According to PBEsol, InAlO3 in P63/mmc (ε_biax = -0.5% in the (0001) plane) has a lattice constant a of 3.239 Å, a lattice constant c of 11.96 Å, a density of 5.800 g/cm³, a mean distance to the nearest neighbour of 1.937 Å, a shortest distance from In to its first shell of neighbours of 2.171 Å and a longest distance from In to its first shell of neighbours of 2.171 Å. At the GFN1-xTB (tight binding) level, MoWSe4 in P-3m1 (+2.4% [11-20] uniaxial strain, lateral dimensions fixed) shows a mean electron mass of 0.98 m_e. According to r2SCAN, Sr3HfZr2O9 in P4/mmm has a mean electron mass of 0.52 m_e. At the PBEsol level, Ti5Nb2NiSi8 in Pm (-1% biaxial strain in the (001) plane) shows a density of states within about 0.4 eV of the Fermi level of 0.470 states/eV per atom, an energy relative to the unstrained cell of 2.242 meV/atom and a mean in-plane stress, positive in tension of -2.483 GPa. At the SevenNet-0 (machine-learned potential) level, Pd2SiGe in Pmc21 shows a shear modulus (Hill average) of 22.50 GPa, a Young's modulus (Hill average) of 63.63 GPa, a Poisson's ratio (Hill average) of 0.414, a longitudinal speed of sound in a polycrystal of 4.301 km/s, a transverse speed of sound in a polycrystal of 1.650 km/s and an elastic Debye temperature of 222.3 K. At the PBEsol level, InAlNSb in Pmm2 shows a density of 5.641 g/cm³, a mean distance to the nearest neighbour of 2.184 Å, a lattice constant a of 3.263 Å, a lattice constant b of 4.277 Å, a lattice constant c of 5.855 Å and a mean distance from the N site to its 4 nearest neighbours of 2.089 Å. According to PBEsol, zinc-blende HfC in F-43m (+3% uniaxial strain along [001]) has a volume of 16 Å³/atom. Experimentally, Si3N4 (P63/m) has a formation enthalpy of -828 kJ/mol, or -1.226 eV/atom (powder, 298.15 K, fluorine combustion calorimetry). At the PET-OMat-S (machine-learned potential) level, beta-silicon nitride (P63 before optimization) shows an energy of formation of -1.2 eV/atom. According to PBEsol, wurtzite InN in P63mc (+1.2% biaxial strain in the (0001) plane) has an energy relative to the unstrained cell of 3.204 meV/atom and a mean in-plane stress, positive in tension of 2.903 GPa. According to PBEsol, HgZrH6 in R-3m has a volume of 8 Å³/atom. At the PBEsol level, Bi2RuVO6 in P4/mmm (pressurized to 8 GPa) shows a density of states within about 0.2 eV of the Fermi level of 0.611 states/eV per atom, a spin polarisation near the Fermi level of 52.15 % and a largest spin moment on one atom of 0.951 μB. At the PBE+U level, Mn3Al2Ge4O14 in P321 shows a largest spin moment on one atom of 4.670 μB. As measured, CoNi (Fm-3m) has an ordered moment of 1.8 μB (for Co, neutron diffraction). According to revTPSS, CoNi in Pm-3m has a density of states within about 0.2 eV of the Fermi level of 1.531 states/eV per atom, a mean Fermi velocity of 2.305 10⁵ m/s, a spin polarisation near the Fermi level of -82.66 % and a largest spin moment on one atom of 1.721 μB. As measured, unstrained GeS (orthorhombic, Pnma) has a band gap of 1.65 eV (direct). According to rev-vdW-DF2, germanium monosulfide (GeS) in R3m (ε_biax = -2% in the (0001) plane) has a theoretical band gap of 0.2 eV. At the PBEsol level, AlAg in C2/m shows a density of states within about 0.2 eV of the Fermi level of 0.374 states/eV per atom and a mean Fermi velocity of 9.303 10⁵ m/s. At the PET-OMat-S (machine-learned potential) level, Sc3AlN4 in C2/m shows a volume of 11 Å³/atom. At the PBE level, Mn3Ga2Al10 in Cm shows a lattice constant a of 5.109 Å, a lattice constant b of 17.24 Å, a lattice constant c of 5.068 Å and a β of the conventional cell of 101.6 °. According to PBE+D3, Mg4NSbBr2 in I-4m2 has an energy of formation of -0.7 eV/atom. In the lab, Sn (α) shows a band gap of 0.0 eV (0 K, direct). According to optB88-vdW, bct Sn in I4/mmm (started as Immm) has a theoretical band gap of 0.0 eV. As measured, FeSn2 (I4/mcm) has an ordered moment of 1.7 μB (for Fe, 5 K, magnetic structure in MAGNDATA). According to PBEsol, iron distannide (FeSn2) in Fmmm has a density of states within about 0.4 eV of the Fermi level of 0.570 states/eV per atom and a largest spin moment on one atom of 1.812 μB. At the WC level, SnSi7 in Amm2 (remark: doubtful: the gap is so narrow that the bands may be crossed or inverted) shows a theoretical band gap of 0.1 eV. At the rSCAN level, Al3Sn in P63/mmc shows a density of states within about 0.2 eV of the Fermi level of 0.489 states/eV per atom. According to EAM (force field), FeCo2Pd in C2/m has a volume of 12 Å³/atom. At the PBE level, MgCdSn2O4 in P4mm (remark: doubtful: it includes the strain energy of another functional's geometry) shows an energy of formation of -1.3 eV/atom. According to r2SCAN, ZnGeO2 in P4/nmm (remark: doubtful: it includes the strain energy of another functional's geometry) has an energy of formation of -1.1 eV/atom. At the MACE-MPA-0 (machine-learned potential) level, Ag3Cu3Sn2 in Pm (ε_biax = -1% in the (100) plane) shows a volume of 17 Å³/atom. According to PET-OMat-S (machine-learned potential), La2PtZn in P4/mmm has a lowest optical phonon at the zone centre (negative if imaginary) of 52.73 cm⁻¹. According to PBE, SnSi3O8 in R3m has a volume of 20 Å³/atom. According to PBE, Sr3TiRu2O9 in Cmmm (+2.25% [100] uniaxial strain) has a density of states within about 0.4 eV of the Fermi level of 0.362 states/eV per atom, a spin polarisation near the Fermi level of -19.17 %, a largest spin moment on one atom of 1.185 μB, an energy relative to the unstrained cell of 4.157 meV/atom and a uniaxial stress, positive in tension of 4.704 GPa. According to LDA, TlInS3 in R3m has an energy of formation of -0.4 eV/atom. Measurements on Al0.25Ga0.75N (alloy) find an optical gap of 4.2 eV (film, nanostructure, 10 K, approximate absorption edge, waveguide layer in GaN quantum dot heterostructure, photoluminescence excitation). At the LDA level, Ga3AlN4 in C2/m shows a theoretical band gap of 1.2 eV. At the PBE+U level, EuNiSb in Pnma shows a net moment of 2.3 μB/atom.